According to DFT-LDA, CaLaS2 (space group R-3m) has an atomic volume of 22.8 Å3/atom.

At the r²SCAN level, GeSi3 (space group Cm) shows an atomic volume of 20.7 Å3/atom.

At the GGA-PBEsol level, InB4As5 (space group Imm2) shows an atomic volume of 15.8 Å3/atom.

According to GGA-PBEsol, In5As4Sb (space group I-4m2) (ε_[001] = +1.6%, uniaxial) has an atomic volume of 29.6 Å3/atom.

According to GGA-PBEsol, ScRuRhGa (space group F-43m) has an atomic volume of 14.6 Å3/atom.

According to GGA-PBEsol, FeMnPt3Ni4 (space group Imm2) has an atomic volume of 12.4 Å3/atom.

According to r²SCAN, ZrTa3Ge2 (space group I4mm) has an atomic volume of 17.8 Å3/atom.

At the r2SCAN+SOC level, Hf2Mo3VC6 (space group P3m1) shows an atomic volume of 10.7 Å3/atom.

At the r²SCAN level, kesterite Ag2ZnSnTe4 shows an atomic volume of 32.2 Å3/atom.

At the PET-OMat-S (machine-learned potential) level, MgCa2F6 (space group P-31m) (ε_[0001] = +3%, uniaxial) shows an atomic volume of 14.2 Å3/atom.

At the GGA-PBEsol level, HfWNbC3 (space group I4mm) shows an atomic volume of 11.1 Å3/atom.

At the rVV10 level, LaSc2F3At6 (space group Cm) shows an atomic volume of 29.4 Å3/atom.

At the OFR2 level, BaHfP2 (space group R-3m) shows an atomic volume of 23.9 Å3/atom.

At the r²SCAN level, La5ScIn2N2 (space group I4/mmm) shows an atomic volume of 25.6 Å3/atom.

At the GGA-PBEsol level, Ca2ZrSnN4 (space group P2/m) shows an atomic volume of 13.0 Å3/atom.

At the PET-OMAD-S (machine-learned potential) level, zinc selenide (ZnSe) (space group Fm-3m) shows an atomic volume of 18.3 Å3/atom. When ZnSe (F-43m) is measured, the volume is 22.55 Å³/atom (diffraction).

At the PET-MAD-S 1.6 (machine-learned potential) level, strontium telluride (SrTe) (space group P63/mmc) shows an atomic volume of 38.0 Å3/atom.

At the PET-OMAD-S (machine-learned potential) level, AlB2N3 (space group Imm2) (at a pressure of 4 GPa) shows an atomic volume of 7.2 Å3/atom.

At the rigid-ion Morse (force field) level, Ca3ZnO4 (space group Pm-3m) shows an atomic volume of 12.8 Å3/atom.

At the HSE level, PdPtF6 (space group R-3) (ε_[0001] = -0.5%, uniaxial) (remark: doubtful: it relaxed to a cell whose proportions differ from the given one's by over 8%) shows an atomic volume of 14.7 Å3/atom. Experimentally, unstrained PdPtF6 (R-3) has a volume of 13.11 Å³/atom (diffraction).

According to HSE, Ni3Ag (space group Pm-3m) has an atomic volume of 12.5 Å3/atom.

At the r²SCAN level, Ca2TiPtO6 (space group I4/m) shows an atomic volume of 11.4 Å3/atom.

According to BEEF-vdW, ZrOsSn (space group P-62m) has an atomic volume of 19.7 Å3/atom.

At the r2SCAN+rVV10 level, Sn4S2TeSe (space group Pm) shows an atomic volume of 27.4 Å3/atom.